- Ru2Rh (C2/c), (001) slab, 4.2 Å thick layer: GGA-PBE calculated band gap 0.0 eV
- HfTiGa2As2 (C2), (100) slab, 6.7 Å thick layer: GGA-PBE work function Φ 4.3 eV
- corundum-type In2O3 (R-3c), (10-11) surface, 6.9 Å film: GGA-PBE calculated band gap 1.6 eV [experiment: bulk In2O3 (corundum (α), R-3c): optical gap 3.7 eV]
- monoclinic InTaO4: r²SCAN V/N 12 A^3/atom [experiment: volume 11.98 Å³/atom (diffraction)]
- TiTaS2 (Imm2), (100) slab, 4.9 Å thick layer: GGA-PBE E_surf 1.2 J m⁻²
- SrPd4Pt (Cmmm): GGA-PBEsol heat of formation -0.4 eV/atom
- tetragonal FeTe (P4/nmm), isolated sheet, 1-layer slab: optB88-vdW largest single-site spin moment (m_max) 1.937 μ_B
- Co3NiCu (Imm2): EAM (force field) G_VRH 66.72 GPa, modulus of elasticity (Hill average) 176.6 GPa
- LiNbO3-type ScFeO3 (R3c), Va_Sc[0] center, 40-site supercell, all Δμ = 0 relative to the elemental phases: GGA-PBE formation enthalpy 9.1 eV
- Li2HfO3 (C2/m), (100) slab, 14.0 Å thick layer: LDA calculated minimum vertical band gap 4.669 eV
- Ag3Cu2Cl5 (C2/m): revPBE+D3(BJ) (remark: doubtful: it includes the strain energy of another functional's geometry) heat of formation -0.3 eV/atom
- LaAsI6 (R3): PBE+D3(BJ) ρ_calc 4.945 g/cm3, mean nearest-neighbour distance 2.916 Å, lattice constant a 7.505 Å, lattice constant c 20.14 Å, mean interatomic distance between lanthanum and its 6 nearest neighbouring atoms 3.155 Å, mean interatomic distance between arsenic and its 6 nearest neighbouring atoms 2.884 Å
- zinc-blende SiGe (F-43m), (110) surface, 9.8 Å film, hydrogen-capped: PBE+D2 (remark: doubtful: it includes the strain energy of another functional's geometry) E_surf with the bulk solid and H2 molecules as reference states 0.402 J m⁻²
- Li2ScInO4 (I-4m2): GGA-PBEsol c13 76.92 GPa, c33 86.19 GPa, c44 79.48 GPa, Poisson's ratio ν_H in the Hill approximation 0.256, isotropic aggregate V_P 6.364 km/s, transverse acoustic velocity v_T in polycrystalline form 3.644 km/s
- Zr2Ga (I4/mcm), (101) slab, 6.3 Å thick layer: GGA-PBEsol calculated band gap 0.0 eV [experiment: bulk Zr2Ga (C16, I4/mcm): band gap 0 eV (a metal, no gap)]
- α-Al2O3, (0001) slab, 6.6 Å thick layer: GGA-PBEsol calculated band gap 4.9 eV [experiment: bulk Al2O3 (α, R-3c): band gap 8.8 eV (direct)]
- In2Ga2TeSe3, isolated sheet: PET-MAD-S 1.6 (machine-learned potential) in-plane ⟨Y_2D⟩ 55.72 N/m, enthalpy of mixing from the two-dimensional end members InGaSe2 and InGaTe2 of the same structure type -3.553 meV/atom
- CoNiCu (Imm2), (100) slab, 6.2 Å thick layer: PET-OMat-S (machine-learned potential) E_surf 2.2 J m⁻²
- Ga2AlSb3 (I-4m2), Si_Ga center, biaxial ε_∥ = -1% on (001), doping level 1/10: GGA-PBEsol (remark: doubtful) energy of substitution 1.1 eV
- CaCoNiAs2 (I-4m2): WC N(E) within ~0.2 eV of E_F 0.794 states/eV per atom, spin polarisation near the Fermi level -32.97 %, largest single-site spin moment (m_max) 0.612 μ_B
- Mo3S4Se2 (Cm): LDA (remark: doubtful) CBM effective mass 0.59 m_e
- WS2 (P63/mmc), isolated sheet, number of layers: 4: PBE+D3(BJ) cleavage energy E_cl 0.6 J m⁻²
- YPdAl (P31m), Li substituting for Pd (9-fold site), 1 in 9: GGA-PBE (remark: doubtful: it includes the strain energy of another functional's geometry) energy of substitution 2.0 eV
- CrPtTe2 (P-3m1), (11-20) slab, 4.2 Å thick layer: LDA (remark: doubtful) spin polarisation near the Fermi level 22.61 %
- YTaO4 (P2/c), (010) slab, 5.4 Å thick layer: GGA-PBEsol IP 7.5 eV
- InGa2P2As (Cm), (010) slab, 8.0 Å thick layer: vdW-DF IP 5.3 eV
- luzonite AlGa3As4 (P-43m): GGA-PBE heat of formation -0.4 eV/atom
- Sn2S2SeTe (P3m1), Sn_Te[0] center, biaxially strained by -0.75% in the (0001) plane (ordered-cell indices), supercell of 24 atoms, chemical potentials of the pure elements: LDA (remark: doubtful: it includes the strain energy of another functional's geometry) formation enthalpy -0.1 eV
- AuZn (P63/mmc), (11-20) slab, 8.1 Å thick layer: GGA-PBE work function Φ 4.3 eV
- NbIrSi (Pnma), (001) surface, 10.9 Å film: GGA-PBEsol work function Φ 4.4 eV
- CoCu (Pmmn): MEAM (force field) V/N 12 A^3/atom
- SnGeS3 (P21/c), sheet, 2 layers: GGA-PBEsol IP 5.4 eV